Calculated properties

Compound & Space group & System & Theory & Volume [Å³/atom] & measured \\
\hline
Fe-Be compound FeBe$_4$ & I4/m & without spin polarization & DFT (r2SCAN) & 8.3 & - \\
Ba-Ag-Bi compound Ba$_2$AgBi & Fm-3m & - & HSEsol & 36.0 & - \\
Tc4Os4CN & R-3m & - & DFT (r2SCAN) & 12.3 & - \\
cesium niobium indium phosphide Cs$_4$NbInP$_4$ & P2$_1$2$_1$2 & - & DFT (r2SCAN) & 35.1 & - \\
As$_2$Cs$_2$Mo$_2$O$_{16}$SnTi & P-1 & - & DFT (r2SCAN) & 17.9 & - \\
Sb$_2$Se$_8$SrTe$_2$ & C222$_1$ & without spin polarization & DFT (r2SCAN) & 31.8 & - \\
F$_8$OS & P-1 & - & r2SCAN+rVV10 & 12.7 & - \\
calcium silver copper oxide Ca$_2$AgCuO$_4$ & Cmce & - & DFT (r2SCAN) & 12.8 & - \\
LiTaIrAl & F-43m & - & hybrid DFT (HSE06) & 14.3 & - \\
Zr2Nb2MoN6 & Amm2 & no spin & DFT (r2SCAN) & 11.6 & - \\
molybdenum nitride Mo$_3$N$_2$ & Fddd & - & vdW-DF-cx & 11.0 & - \\
Cd$_4$N$_2$Se & I-4 & - & hybrid DFT (HSE06) & 25.5 & - \\
CsCuS$_4$TiZn & Pc & - & HSEsol & 27.4 & - \\
HfZrS6 & Pm & - & r2SCAN+rVV10 & 20.7 & - \\
calcium vanadium oxide CaV$_2$O$_4$ & P2$_1$ & - & r2SCAN+U & 12.0 & CaV2O4 (Pnma): volume = 10.54 Å³/atom (diffraction) \\
Li3UF6 & C2/m & - & r2SCAN+U & 10.7 & - \\
NbP2 & C2/m & - & DFT (r2SCAN) & 16.1 & - \\
cesium aluminum oxide Cs$_8$AlO$_4$ & Ibam & - & DFT (r2SCAN) & 50.3 & - \\
In$_2$MgS$_2$Se$_2$ & P2/m & - & r2SCAN+rVV10 & 22.2 & - \\
Na$_6$O$_8$Xe & P-1 & - & DFT (r2SCAN) & 12.8 & - \\
LaGeSbO6 & P312 & - & hybrid DFT (HSE06) & 13.2 & - \\
As$_3$Cd$_3$Cu$_9$S$_{13}$Sn & R3 & - & DFT (r2SCAN) & 19.8 & - \\
yttrium zinc sulfide Y$_4$ZnS$_3$ & I4/mmm & - & DFT (r2SCAN) & 22.1 & - \\
titanium niobium nitride TiNbN & P4/mmm & - & DFT (PBEsol) & 12.2 & - \\